First-principles data

crystal; space group; case; theory; remark; highest-frequency Γ mode without LO–TO splitting [cm^-1]; measured
AuTi3N2; P63/mmc; -; GGA-PBEsol; without LO-TO splitting; 591; -
SnAu2BaTe4; I222; -; GGA-PBEsol; without LO-TO splitting; 178; -
VIr3; Pm-3m; at 9 GPa; LDA; "doubtful: differences from other cells or methods may come from unequal k-meshes, smearings or other settings; without LO-TO splitting"; 198; -
CuMgTe2; Amm2; -; PET-MAD-S 1.6 (machine-learned potential); without LO-TO splitting; 264; -
K2CsF3; P-3m1; -; HSE; without LO-TO splitting; 269; -
RhLaGe3; I4mm; -; HSE; without LO-TO splitting; 263; highest zone-centre phonon = 267.1 cm⁻¹ (body-centred tetragonal, non-centrosymmetric, single crystal, 10 K, Raman scattering)
RbF2; I4/mmm; +2% uniaxial strain along [100]; SevenNet-l3i5 (machine-learned potential); without LO-TO splitting; 431; -
6H-SiC; P63mc; -; r²SCAN; without LO-TO splitting; 954; SiC (3-layer polytype, F-43m): highest zone-centre phonon = 795 cm⁻¹ (Raman)
Cs2PbCl2At2; I4/mmm; at 1.5 GPa; PET-MAD-S 1.6 (machine-learned potential); without LO-TO splitting; 169; -
Cs3TeO4F; P-43m; -; r²SCAN; without LO-TO splitting; 792; -
BiZn4CsAs2; P4/mmm; -; GGA-PBEsol; without LO-TO splitting; 209; -
Sb2S2Se; R-3m; -0.75% biaxial strain in the (0001) plane; r2SCAN+D3(BJ); without LO-TO splitting; 287; -
Mg6S2Te3Se; Cm; -; GGA-PBEsol; without LO-TO splitting; 351; -
NbMnRu2; P4/mmm; -; MACE-MPA-0 (machine-learned potential); without LO-TO splitting; 236; -
ordered In0.6Ga0.4As; R3m; -1.5% biaxial strain in the (0001) plane; r²SCAN; without LO-TO splitting; 267; unstrained In0.6Ga0.4As (alloy, F-43m): highest zone-centre phonon = 255 cm⁻¹ (far-infrared reflectivity)
K2RuBr6; Fm-3m; -; SevenNet-l3i5 (machine-learned potential); without LO-TO splitting; 230; -
VAlNaO4; I-4; -; MACE-MPA-0 (machine-learned potential); without LO-TO splitting; 796; -
Al2PtMo5; P-4m2; -; GGA-PBEsol; without LO-TO splitting; 363; -
BaGe2; P-3m1; -; r²SCAN; without LO-TO splitting; 212; -
Rb2CaMgF6; Fm-3m; -; GGA-PBEsol; without LO-TO splitting; 470; -
MnV3Hf2; R-3m; -; HSE; without LO-TO splitting; 306; -
Ga2In3AsSb4; R3m; on the lattice of In3Al2AsSb4; GGA-PBEsol; without LO-TO splitting; 234; -
Ga4InPSb4; I-4; -; PET-MAD-S 1.6 (machine-learned potential); without LO-TO splitting; 318; -
CdK2Br2Cl2; C2/m; -1.5% biaxial strain in the (001) plane; PET-OMAD-S (machine-learned potential); without LO-TO splitting; 223; -
Rb2KAu3As2; R-3m; at 2 GPa; GGA-PBEsol; without LO-TO splitting; 234; -
CoNb2; I4/mcm; -3% biaxial strain in the (110) plane; HSE; without LO-TO splitting; 353; -
AlAs; -; at 3 GPa; GGA-PBEsol; without LO-TO splitting; 369; AlAs (zinc blende, F-43m) at ambient pressure: highest zone-centre phonon = 363 cm⁻¹ (Raman)
TiTaGe2; P2/m; -; PET-OMat-S (machine-learned potential); without LO-TO splitting; 285; -
YLi3As2; P-3m1; -; PET-OMat-S (machine-learned potential); without LO-TO splitting; 437; -
ZrNb2N; P4/nmm; -; r²SCAN; without LO-TO splitting; 528; -
CdBaBO3F; P-6; -; r2SCAN+D3(BJ)-ATM; without LO-TO splitting; 1245; -
Ti3TaS4Se4; P3m1; on the lattice of TaMo3S4Se4; r2SCAN+D3(BJ); without LO-TO splitting; 421; -